compound; space group; case; experiment; functional; result
Ca₂P₂S₆; No. 14; 600 K; -; r2SCAN; "frequency below which heat is carried (50%) 44 cm-1; frequency below which heat is carried (90%) 131 cm-1"
VSbO₄; No. 109; 300 K; -; r2SCAN; "cubic forces at classical thermal displacements percent of harmonic 13; four phonon percent of heat carrying phonons scattering 2; tunnelling percent of conductivity 2"
Cr₂N; No. 162; -; volume = 9.97 Å³/atom (diffraction); r2SCAN; volume 10.3 Å³/atom
Ba₃B₆O₁₁F₂; No. 4; -; -; r2SCAN; "electron Frohlich coupling 3.60; electron polaron binding 203 meV; electron polaron mass 1.5 m_e; hole Frohlich coupling 17.9; mean longitudinal polar phonon 53 meV"
BaCdS₂; No. 62; conduction electrons; -; HSE06+SOC; "Seebeck coefficient at 600 K (doping 1e+18 per cm³) -441 μV/K; Seebeck coefficient at 600 K (doping 1e+19 per cm³) -248 μV/K; Seebeck coefficient at 600 K (doping 1e+20 per cm³) -96 μV/K"
Ge₃Si₂O(PO₄)₆; No. 163; 600 K; -; r2SCAN; "frequency below which heat is carried in 100 nm grains (50%) 77 cm-1; frequency below which heat is carried in 100 nm grains (90%) 316 cm-1"
Ba₄SbAsO; No. 107; -; -; r²SCAN+rVV10 and r²SCAN; "strongest Raman line 79 cm-1; strongest Raman line percent of area 39; strongest Raman line efficiency 930 ×10⁻⁹ per cm per sr; total Raman efficiency 2400 ×10⁻⁹ per cm per sr; mean electronic permittivity 7.72"
SnF₄; No. 139; 300 K; -; r²SCAN+rVV10; "lattice thermal conductivity 6.1 W/(m K); isotopically pure lattice thermal conductivity 6.1 W/(m K); lattice thermal conductivity in 100 nm grains 5.2 W/(m K); lattice thermal diffusivity 2.2 mm²/s; isochoric heat capacity 2.70 MJ/(m³ K); heat capacity weighted anharmonic linewidth percent of frequency 3.1"